Compound & Symmetry & System & Method & Calculated band gap [eV] & experiment \\
\hline
K3SbSe4 (potassium tetraselenoantimonate) & R3c & - & HSE06@PBE & 2.3 & - \\
19H-silicon carbide & - & under biaxial strain of -0.5% in the (10-10) plane & GLLB-SC & 3.3 & unstrained SiC (8-layer polytype, P63mc): band gap 2.8 eV (optical) \\
alpha-quartz germanium dioxide & - & under biaxial strain of +1% in the (0001) plane & HSE06@PBE & 5.3 & unstrained GeO2 (hexagonal, quartz type, P3121): band gap 6.6 eV \\
Rb2BrI & P4/mmm & on the lattice of Cs2BrI & hybrid DFT (HSE06) & 4.7 & - \\
Ge1 O2 Sn1 & P4/nmm & under biaxial strain of -3% in the (001) plane & HSE06@PBE & 0.8 & - \\
KLiTa2O6 & Pmm2 & -1.6% uniaxial strain along [010] & LAK & 2.9 & - \\
Ge4 S1 Se3 & Pm & - & HSE06@PBE & 1.4 & GeS0.25Se0.75 (alloy, Pnma): band gap 1.27 eV (nanostructure, diffuse reflectance) \\
Ag2 Ba1 O2 & I4_1/amd & under biaxial strain of +1% in the (110) plane & HSE06@PBE & 3.0 & - \\
TiSiO4 & I41md & - & DFT (PBEsol) & 1.5 & - \\
Ge1 O6 Si2 & C2 & -2% [100] uniaxial strain & PBE0@PBE & 7.1 & - \\
Sb1 Si3 Zr2 & C2/m & cell parameters taken from Zr2GeSi3 & DFT (PBE) & 0.0 & - \\
tetragonal BiOI & P4/nmm & +1.6% biaxial strain in the (001) plane & HSE06@PBE & 2.2 & BiOI (P4/nmm): band gap 1.78 eV (p-type) \\
B6 N5 Sb1 & Cm & - & r2SCAN+D3(BJ) & 0.0 & - \\
Mo2 S5 Se3 W2 & - & isolated sheet, in-plane uniaxial ε = +2.4%, ⊥ shortest lattice translation & HSE06@PBE & 2.0 & - \\
Fe1 Te2 Zr6 & P-62m & +1.5% [1-100] uniaxial strain & DFT (PBEsol) & 0.0 & - \\
Hf1 O2 Pb1 S1 & P4/mmm & at 12 gigapascals & DFT (PBE) & 1.4 & - \\